First-principles data

orthorhombic hafnium zirconium tantalum oxide HfZrTaO₆ (Cmmm, orthorhombic) | SevenNet-0 (machine-learned potential) | ΔHf: -3.06 eV/atom
triclinic C₂₀H₁₇N₃O₃ (P1, triclinic) | HSE06+D3 | calculated bandgap: 4.26 eV
trigonal Nb₂Re₂S₅Te₃ (P3m1, trigonal), -1% (0001) biaxial strain | BEEF-vdW | near-Fermi-level density of states (DOS, window half-width ≈ 0.4 eV): 0.765 states/eV per atom | elastic strain energy: 1.494 meV per atom | mean biaxial stress (tension positive): -1.087 GPa
orthorhombic Rb₃SbO₄ (Imm2, orthorhombic), in the unit cell of Cs₃SbO₄ | HSE06 | calculated bandgap: 3.89 eV
rhombohedral yttrium iron oxide Y₆FeO₁₂ (R-3, rhombohedral) | r2SCAN | R(589 nm): 27.23 % | n at 589 nm: 2.678 | extinction coefficient κ (λ = 589 nm): 1.092 | n at 193 nm: 2.155 | extinction coefficient κ (λ = 193 nm): 0.398
triclinic silver gold mercury oxide Ag₃AuHg₂O₈ (P-1, triclinic) | HSE06 | calculated bandgap: 1.97 eV
trigonal magnesium selenide MgSe₂ (P-3m1, trigonal) | MACE-MPA-0 (machine-learned potential) (remark: doubtful: it includes the strain energy of another functional's geometry) | ΔHf: -0.40 eV/atom
orthorhombic intermetallic Ni₂Co₅Cu (Cmmm, orthorhombic) | PBEsol+DMFT | max. long-lived d moment (PM state): 0.920 μB | largest instantaneous d-shell magnetic moment: 1.637 μB | quasiparticle mass enhancement: 2.390
orthorhombic La₄Ge₂SSe (Cmmm, orthorhombic), under 0.5 GPa pressure | PET-OMAD-S (machine-learned potential) | volume per atom: 27.7 Å3/atom
Hf2TiSSe5 (P3m1), +1% biaxial strain in the (0001) plane | rev-vdW-DF2 | volume per atom: 23.6 Å3/atom
monoclinic LuHO₂ (P2₁/m, monoclinic) | HSE06 | calculated direct gap Eg,dir: 5.618 eV
orthorhombic intermetallic Ru₅Ni₃ (Cmmm, orthorhombic), in the unit cell of Co₅Ni₃ | PBEsol | near-Fermi-level density of states (DOS, window half-width ≈ 0.2 eV): 0.990 states/eV per atom
tetragonal manganese iron silicide MnFe₂Si (P4/mmm, tetragonal), up-up-down magnetic order | LDA (VWN) | net spin moment: 0.32 μ_B/atom [expt.: MnFe2Si (Fm-3m): saturation moment per atom = 0.55 μB (polycrystal, 3 K, vibrating sample magnetometry)]
TiZr2CrN4 (R3m) | PET-OMat-S (machine-learned potential) | c44: 160.7 GPa | Hill-averaged Poisson ratio: 0.244 | longitudinal wave velocity of the polycrystalline aggregate: 7.964 km s⁻¹ | polycrystalline shear wave velocity: 4.634 km s⁻¹ | Debye temperature from elastic constants: 696.4 K
tetragonal intermetallic RuCo₃Pt₂Ni₂ (P-4m2, tetragonal), under 4 GPa pressure | PBEsol | a: 3.623 Å | c: 7.209 Å | ρ: 13.78 g/cm^3 | mean nearest-neighbour (NN) spacing: 2.534 Å | average distance from the Ru site to its 12 nearest neighbors: 2.577 Å
cubic CeGaO₃ (cerium gallate) (Pm-3m, cubic) | MACE-MPA-0 (machine-learned potential) | ΔHf: -2.64 eV/atom
trigonal SnPt₂S₃Se₃ (P3m1, trigonal), -2.4% (0001) biaxial strain | r²SCAN+D3(BJ) | elastic strain energy: 14.93 meV per atom | mean biaxial stress (tension positive): -4.739 GPa
trigonal B₆P₃AsSb₂ (P3m1, trigonal) | r2SCAN | a: 3.415 Å | c: 16.78 Å | ρ: 4.667 g/cm^3 | mean nearest-neighbour (NN) spacing: 2.021 Å
monoclinic C₅H₅BO₄ (P2₁/c, monoclinic), -1.2% (001) biaxial strain | rVV10 | hole eff. mass (directional harmonic avg.): 2.242 mₑ | elastic strain energy: 0.356 meV per atom | mean biaxial stress (tension positive): -0.506 GPa
CsCl-type NiMn, +1% (001) biaxial strain | r2SCAN | net spin moment: 2.42 μ_B/atom
monoclinic In₂HfSiO₇ (Cm, monoclinic), uniaxial [001] strain of +1.6% | HLE17 | calculated direct gap Eg,dir: 3.745 eV
rhombohedral CaPbTl₂Se₂Br₂ (R3m, rhombohedral) | rev-vdW-DF2 | hole eff. mass (directional harmonic avg.): 0.379 mₑ
rhombohedral Gd₆UO₁₂ | PBEsol | minimum optical phonon frequency ω_min at the Γ point (imaginary modes negative): 86.19 1/cm
orthorhombic beryllium cadmium zinc selenide BeCdZnSe₃ (Imm2, orthorhombic) | PET-OMAD-S (machine-learned potential) | Voigt–Reuss–Hill shear modulus: 26.26 GPa | Young's modulus (Voigt–Reuss–Hill average): 69.06 GPa | Hill-averaged Poisson ratio: 0.315 | longitudinal wave velocity of the polycrystalline aggregate: 4.284 km s⁻¹ | polycrystalline shear wave velocity: 2.227 km s⁻¹ | Debye temperature from elastic constants: 264.2 K